Compound; Symmetry; Case; experiment; Functional; Volume [Å³/atom]
Ag13In3; Amm2; -1% uniaxial strain along [100]; -; HSE06; 18
monoclinic Mo₃SSe₅; Cm; -0.75% biaxial strain in the (001) plane; -; MACE-MPA-0+D3(BJ) (machine-learned potential); 20
rhombohedral ordered Mg₀.₂₅Cd₀.₇₅Te; R3m; -; -; PBEsol; 34
tetragonal Cu₃CS₄; I-42m; -1% uniaxial strain along [001]; -; r²SCAN+D3(BJ)-ATM; 15
hexagonal AuSrAs; P-6m2; +0.8% biaxial strain in the (0001) plane; -; PET-OMat-S (machine-learned potential); 26
monoclinic Ta₂CoGe₂; C2/m; -; -; r2SCAN; 15
RhCu3Al4; P4/mmm; -; -; MACE-MPA-0 (machine-learned potential); 13
trigonal Mn₂TiSe₆; P-3m1; at 3 GPa; -; rev-vdW-DF2; 19
tetragonal ordered Hf₀.₅Ti₁.₅N; P4mm; -; -; HSE06; 13
PbSnO3; I4/mcm; +0.75% biaxial strain in the (001) plane; unstrained PbSnO3 (Fd-3m): volume 15.39 Å³/atom (diffraction); HSE06; 14
rhombohedral Ag₃TeS₃F; R3m; -; -; HSE06; 24
monoclinic Ru₃Ba₂O₈; C2/m; -; -; r2SCAN; 15
monoclinic ordered Al₀.₇₅Ga₀.₂₅O; C2; -1% biaxial strain in the (001) plane; -; HSE06; 13
triclinic ordered Sr₀.₅Ca₀.₅Si₂O₅; P1; -; -; r2SCAN; 10
tetragonal AlCu₃Ag₄; I4/mmm; +3.6% uniaxial strain along [001]; -; r2SCAN; 15
tetragonal Al₈W; I4/mmm; -; -; SG4; 16